First-principles data

r2SCAN gives In18N17OTi36 (space group P-3m1) (no spin) a calculated density of 6.53 g/cc, a cohesive energy of 5.34 eV per atom and a density of states at the Fermi level of 0.515 per eV per atom. r2SCAN gives a dilute Zn solute in GaZr4N3 (space group P63/mmc) a solution energy of Zn on the Zr site of 1.84 eV, an enthalpy of solution of Zn substituting for Zr at the solubility limit of 2.07 eV and a ΔV per Zn-for-Zr substitution of 0.1 Å3. r2SCAN predicts that EuAl12O19 (space group P63mc) has a calculated electronic band gap of 0.86 eV. r2SCAN predicts that CePdSn (space group P-62m) has a volume per atom of 23.4 A^3/atom. Experiment gives CePdSn (Pnma) a volume of 23.61 Å³/atom (diffraction). r²SCAN+rVV10, against HSE06's band edges gives Mn on Si's site in Ag2MgSiTe4 (space group I-42m) a donor ionization energy ΔED from the conduction band edge of 1.25 eV, an acceptor ionization energy of 0.53 eV, a deepest defect transition level, from the nearer of the VBM and CBM of 0.53 eV, a defect luminescence band maximum of 0.80 eV and a classical capture barrier of 1.74 eV. r2SCAN gives MnRu2Ta (space group Fm-3m) a bulk modulus of 237 GPa. the study of a defect (r²SCAN, along one configuration coordinate) gives Sn on Te's site in alpha-TeO2 (space group P41212) a full width at half-maximum (FWHM) of the defect-related PL band at 300 K of 0.61 eV and a Huang-Rhys factor of the defect of 20.1. r²SCAN+U gives sarcopside-type Ni3O8P2 a calculated density of 4.38 g/cc and an energy above the convex hull of competing phases of -31 meV per atom. r2SCAN gives the (010) surface plane of AsO5V (space group P2_1/c) a surface energy σ of 0.09 J m⁻². PBEsol gives Cu3Nb2O8 (space group P-1) a volume per atom of 11.4 A^3/atom. r2SCAN predicts that Sc5Ga2Sb (space group Cmcm) has a bulk modulus of 78 GPa. r2SCAN predicts that zinc-blende SZn has a volume per atom of 19.6 A^3/atom. When it is measured, the volume is 19.09 Å³/atom (diffraction). r²SCAN+U gives Ca8Mo15NbO32 (space group C2/m) a modulus of rigidity (G) of 23 GPa and an E-modulus of 66 GPa. r²SCAN+D4 gives HoSbTe3 (space group R-3m) an area-normalized exfoliation energy of 14.1 meV/Å². r2SCAN gives SrNiAl4 (space group Cmcm) a net magnetization of 0.00 Bohr magnetons per atom. r²SCAN+rVV10 gives the (001) surface plane of GeO22Pb18Ti (space group I4) a surface energy σ of 0.26 J m⁻².